Calculated properties

Formula & Space group & System & Theory & Remark & Result & lab value \\
\hline
GaAl4As4Sb & Imm2 & +0.75% biaxial strain in the (001) plane & LC-ωPBE & doubtful: the k-mesh, or the interpolation on it, may be too coarse & theoretical bandgap energy 7.19 eV & - \\
monoclinic Y4Co4InGa & C2 & FM & HSE06 hybrid DFT & - & total magnetic moment per atom 0.57 μB/atom & - \\
hexagonal Ti3Al & P63/mmc & under +5.4% shear between [1-100] and [0001] & r2SCAN meta-GGA & - & E_strain 10.25 meV atom⁻¹; shear stress component 3.663 GPa & - \\
ZrRuCoGa & F-43m & - & RPA@r2SCAN & doubtful: it includes the strain energy of another functional's geometry & formation enthalpy -0.53 eV atom⁻¹ & - \\
tetragonal SrMg2InGe & I4mm & - & WC & doubtful: it includes the strain energy of another functional's geometry & formation enthalpy -0.45 eV atom⁻¹ & - \\
trigonal NbW3S7Se & P3m1 & - & rev-vdW-DF2 & - & formation enthalpy -0.96 eV atom⁻¹ & - \\
rock-salt GaAs & Fm-3m & - & OFR2 & - & volume per atom 18.6 Å³/atom & GaAs (F-43m): volume = 22.59 Å³/atom (diffraction) \\
Au2CuSn4 & R-3m & - & HISS & - & theoretical bandgap energy 0.00 eV & - \\
chalcopyrite MgSiAs2 & I-42d & - & DFT-LDA & - & volume per atom 23.2 Å³/atom & - \\
hexagonal Pd3InSn2 & P6/mmm & - & GGA-PBEsol & - & volume per atom 20.0 Å³/atom & - \\
triclinic Zr6RuSe & P-1 & - & MACE-MPA-0 (machine-learned potential) & - & Hill shear modulus 29.70 GPa; Hill Young's modulus EH 81.53 GPa; Poisson's ratio (Voigt–Reuss–Hill average) 0.373; polycrystalline longitudinal sound velocity 4.572 km/s; polycrystalline transverse sound velocity 2.060 km/s; Debye temperature from elastic constants 248.5 K & - \\
monoclinic Na6AsPS8 & Pm & -1% uniaxial deformation along [001] & SG4 & - & volume per atom 26.4 Å³/atom & - \\
Sc2CdGa2 & P4/mbm & - & GGA-PBEsol & - & electronic DOS in a window of about ±0.2 eV centered on the Fermi energy 0.628 states/eV per atom; Hill shear modulus 41.72 GPa; Hill Young's modulus EH 107.2 GPa; stiffness matrix element C11 138.4 GPa; stiffness matrix element C12 40.33 GPa; stiffness matrix element C13 76.08 GPa & - \\
Pb2CdSnTe4 & R3m & at 1 GPa & HLE17 & - & theoretical Eg (direct) 1.135 eV & - \\
orthorhombic Ag2SnSe3 & Cmc21 & -4.5% biaxial (001) strain at constant perpendicular cell length & PBE0 & - & theoretical bandgap energy 1.47 eV & unstrained Ag2SnSe3 (phase not stated): band gap = 0.81 eV (293 K, photoelectric measurements) \\
triclinic W2CoRh & P1 & P1 configuration, 67% heteroatomic pairs & r2SCAN+rVV10 & - & electronic DOS in a window of about ±0.4 eV centered on the Fermi energy 0.783 states/eV per atom & - \\